{"compound": "Cd4HgZnS6", "space_group": "P3m1", "system": "on the lattice of Cd4HgZnSe6", "method": "HSE06 hybrid DFT", "remark": "without LO-TO splitting", "ω_max(Γ) [cm^-1]": 275}
{"compound": "YAl3N4", "space_group": "I-42m", "method": "GGA-PBEsol", "remark": "without LO-TO splitting", "ω_max(Γ) [cm^-1]": 677}
{"compound": "Hf4RhAu", "space_group": "P4/mmm", "method": "GGA-PBEsol", "remark": "without LO-TO splitting", "ω_max(Γ) [cm^-1]": 172}
{"compound": "W2TiMoSe8", "space_group": "Pmm2", "method": "r2SCAN+rVV10", "remark": "without LO-TO splitting", "ω_max(Γ) [cm^-1]": 333}
{"compound": "BaSrHf3O8", "space_group": "Cm", "method": "MACE-MPA-0 (machine-learned potential)", "remark": "without LO-TO splitting", "ω_max(Γ) [cm^-1]": 623}
{"compound": "Sc2Ti4C3", "space_group": "C2/m", "method": "r2SCAN meta-GGA", "remark": "without LO-TO splitting", "ω_max(Γ) [cm^-1]": 621}
{"compound": "SrMn2C2", "space_group": "I4/mmm", "method": "HSE06 hybrid DFT", "remark": "without LO-TO splitting", "ω_max(Γ) [cm^-1]": 549}
{"compound": "brookite TiO2", "system": "applied [100]–[001] shear of +2.25%", "method": "GFN1-xTB (tight binding)", "remark": "without LO-TO splitting", "ω_max(Γ) [cm^-1]": 744, "experimental value": "unstrained TiO2 (rutile, P42/mnm): highest zone-centre phonon = 826 cm⁻¹ (Raman)"}
{"compound": "TiCuAl4", "space_group": "Cmmm", "method": "GGA-PBEsol", "remark": "without LO-TO splitting", "ω_max(Γ) [cm^-1]": 400}
{"compound": "Al4NPAs2", "space_group": "I-4", "method": "GFN1-xTB (tight binding)", "remark": "without LO-TO splitting", "ω_max(Γ) [cm^-1]": 458}
{"compound": "InAl5PAs5", "space_group": "Pmm2", "system": "pressure: 4 GPa", "method": "r2SCAN meta-GGA", "remark": "without LO-TO splitting", "ω_max(Γ) [cm^-1]": 439}
{"compound": "MgSe", "space_group": "P42/mnm", "method": "r2SCAN meta-GGA", "remark": "without LO-TO splitting", "ω_max(Γ) [cm^-1]": 316}